DFT results

| formula | space group | method | remark | enthalpy of formation [eV atom⁻¹] | experiment |
|---|---|---|---|---|---|
| HfO₄Si | P2₁, #4 | PBE | - | -3.0 | HfO4Si (I41/amd): formation enthalpy = -2050 kJ/mol (powder, 298 K, drop solution calorimetry) |
| Cu₃Pd₃Sb₂ | I4̄m2, #119 | PBE | doubtful: it includes the strain energy of another functional's geometry | -0.1 | - |
| Ru₃Si₃VZr₂ | Amm2, #38 | PBE | doubtful: it includes the strain energy of another functional's geometry | -0.8 | - |
| CoLa₂MnPb₂ | P4̄m2, #115 | PBEsol | - | -0.2 | - |
| AgAlCr₄S₈ | F4̄3m, #216 | PBE | - | -0.7 | - |
| AuInS | Pma2, #28 | PET-MAD-S 1.6 (machine-learned potential) | doubtful: it includes the strain energy of another functional's geometry | -0.1 | - |
| GeHfO₈SnZr | I4̄, #82 | PBEsol | - | -2.6 | - |
| SrCaFeNbO6 | F-43m | PW91 | doubtful: it includes the strain energy of another functional's geometry | -2.5 | - |